Simulation summary

As measured, CuBr (F-43m) has a volume of 23.09 Å³/atom (diffraction). GFN1-xTB (tight binding) gives zinc-blende cuprous bromide a cell volume per atom of 24.5 Å³ per atom.
HSE06@PBE gives cesium hexachloroplumbate(IV) (Fm-3m) (in the unit cell of Cs2PtCl6) a calculated smallest valence-to-conduction band gap at the same k-point of 2.443 eV.